Cs2NbCl4Br2 in I4/mmm; PBEsol; V/N 30.9 Å³ per atom
S1 Se3 Si2 in C2/m; MACE-MPA-0+D3(BJ) (machine-learned potential); V/N 27.3 Å³ per atom
Ti2CoIrAs2 (titanium cobalt iridium arsenide) in P-4m2; PBEsol; V/N 15.6 Å³ per atom
Gd2Ge2O7 in C2/m; rigid-ion Morse (force field); V/N 14.7 Å³ per atom; vs measured: Gd2Ge2O7 (P1): volume = 13.02 Å³/atom (diffraction)
HgS in Cmc21; MACE-MPA-0 (machine-learned potential); V/N 27.2 Å³ per atom; vs measured: HgS (F-43m): volume = 25.05 Å³/atom (diffraction)
intermetallic NiPd3Au3In2 in Cm; HSEsol; V/N 15.9 Å³ per atom
intermetallic BaSr3Au4Sn4 in C2/m; PET-MAD-S 1.6 (machine-learned potential) (remark: doubtful: it relaxed to a cell whose proportions differ from the given one's by over 8%); V/N 29.4 Å³ per atom
Ag2V2TiS6 (silver vanadium titanium sulfide) in C2/m; PBEsol; V/N 18.7 Å³ per atom
intermetallic TiCoNiZn in I-4m2; PET-OMat-S (machine-learned potential); V/N 12.4 Å³ per atom
Hf2ZrTi2S10 (hafnium zirconium titanium sulfide) in C2/m; r2SCAN+D3(BJ); V/N 21.0 Å³ per atom
TiCoGe (titanium cobalt germanide) in Cmc2_1; HSE06; V/N 13.6 Å³ per atom
In4 P1 Sb3 in P-43m; PBEsol; V/N 32.2 Å³ per atom
SrTaIr in P4/nmm; r2SCAN; V/N 25.7 Å³ per atom
Al5N2PAs2 in Imm2; PBEsol; V/N 16.3 Å³ per atom
AgCu2AsSe4 in Fmm2; MACE-MPA-0 (machine-learned potential); V/N 23.6 Å³ per atom
Cu2Sb2O2SSe in P4mm; HSE06; V/N 15.7 Å³ per atom